How well do first-principles methods describe C6H3Cl2OTl (P21/c)?

Volume. Calculations give 14.01 Å³/atom with r2SCAN+rVV10. In the lab it is 14.44 Å³/atom (100 K, diffraction).